Computed values

We ran PBE on B2 cobalt aluminide (remark: without LO-TO splitting) and found that its highest optical phonon frequency at Γ is 328 cm-1.

We ran SevenNet-0 (machine-learned potential) on Cs2FI [P4/mbm] and found that its heat of formation is -2.1 eV/atom.

We ran PBE on monoclinic GeSi2O6 [C2] (-1% uniaxial strain along [001]) and found that its E(ε) − E(0) is 0.386 meV/atom and its uniaxial stress (tension positive) is -0.868 GPa.

We ran r2SCAN on W4MoC5 [Cm] (-3% uniaxial strain along [010], other dimensions held) (remark: doubtful) and found that its E(ε) − E(0) is 22.94 meV/atom.

We ran MACE-MPA-0 (machine-learned potential) on Ba2RuSnO6 [P4/mmm] and found that its bulk modulus B0 is 142 GPa.

When θ-Al2O3 [C2/m] is calculated with AM05, the mean atomic volume is 9 Å³/atom. As measured, Al2O3 (C2/m) has a volume of 9.37 Å³/atom (diffraction).

When monoclinic Cu4In3GaO8 [P2/m] is calculated with HSE06, the calculated E_gap is 1.8 eV.

When cubic CoV2 [Fm-3m] is calculated with r2SCAN, the heat of formation is 0.4 eV/atom.

When monoclinic NaCu3Ru2S6 [C2/m] (+1.12% shear strain between [100] and [010]) is calculated with PBEsol, the DOS near EF (about ±0.4 eV) is 0.520 states/eV per atom.

When orthorhombic Mo2WN3 [Cmc21] is calculated with PBE, the DOS near EF (about ±0.4 eV) is 0.453 states/eV per atom.

We ran PW91 on rhombohedral CsLiBi2O6 [R3] and found that its calculated E_gap is 0.0 eV.

We ran PBE on pyrargyrite silver thioantimonite [R3c] and found that its calculated E_gap is 0.5 eV. In the lab, it shows a band gap of 1.77 eV (single crystal, thermal gap from intrinsic conductivity, conductivity vs temperature).

When orthorhombic WSi2O6 [C222] is calculated with PBEsol, the calculated E_gap is 0.3 eV.

When Pb3HfSn2O9 [Cmmm] (on the lattice of Pb3HfTi2O9) is calculated with PBE (remark: doubtful), the harmonic mean of the directional hole effective masses is 0.526 m₀.

We ran vdW-DF-C09 on TiS2 [P-3m1] and found that its second-order elastic constant C13 is 14.27 GPa, its second-order elastic constant C33 is 60.06 GPa, its second-order elastic constant C44 is 21.12 GPa and its VRH Poisson's ratio is 0.203.

When tetragonal InGaP2 [P-4m2] (on the lattice of InGaAs2) is calculated with HSEsol, the calculated E_gap is 1.0 eV. Experimentally, unstrained In0.5Ga0.5P (alloy) has a band gap of 1.99 eV (13 K, direct).